First-principles data

Task: estimate the LDA result for I4 Na3 Tl1 [Cmmm].
Answer: ε(0) 9.3

Q: What does LDA give for Al1 Bi3 Se6 [R3m]?
A: The calculated minimum vertical band gap is 0.359 eV.

Q: What does PBEsol give for O1 Zn1 [P3m1]?
A: The lowest Γ-point phonon frequency excluding acoustic modes (imaginary reported as negative) is 48.18 cm^-1.

Q: What does r2SCAN give for Al2ScPd2 [C2/m]?
A: The enthalpy of formation is -0.83 eV per atom.

Q: What does rev-vdW-DF2 give for C15 TaCr2 (+2% strain along the [111] axis, no transverse cell relaxation)?
A: The DOS near EF (about ±0.2 eV) is 1.046 states/eV per atom.

Task: estimate the PET-MAD-S 1.6 (machine-learned potential) result for F2 H4 K2 Mg1 Zn1 [I4/mmm].
Answer: modulus of rigidity (Hill average) 29.54 GPa, polycrystalline Young's modulus (Hill) 72.79 GPa, highest Gamma-point phonon wavenumber of the calculated cell 1456 cm^-1, VRH Poisson's ratio 0.232, longitudinal wave speed cL in a polycrystal 5.495 km/s and polycrystalline shear wave velocity 3.246 km/s

Q: What does HSE06+D3(BJ) give for Hf2 S2 Se4 Sn1 [C2]?
A: The calculated E_gap is 0.55 eV.

Q: What does vdW-DF3-opt1 give for ordered GeS1.75Te0.25 [Pm]?
A: The enthalpy of formation is -0.27 eV per atom.

Q: What does rVV10 give for S5 Se1 W2 Zr1 [Cm] (pressure: 3 GPa) (remark: without LO-TO splitting)?
A: The top zone-centre optical mode is 413 cm^-1.

Q: What does vdW-DF-cx give for Ga1 Ir1 Sr2 [R3m]?
A: The enthalpy of formation is -0.42 eV per atom.

Task: estimate the rMS-RPBEl result for Cl2 I1 Rb1 [R-3m].
Answer: enthalpy of formation -1.06 eV per atom
When Cl2 I1 Rb1 (Pnma) is measured, the formation enthalpy is -491.3 kJ/mol (powder, reaction calorimetry with aqueous silver nitrate).

Task: estimate the SevenNet-0 (machine-learned potential) result for Co1 Hf2 P1 [Amm2] (remark: without LO-TO splitting).
Answer: top zone-centre optical mode 286 cm^-1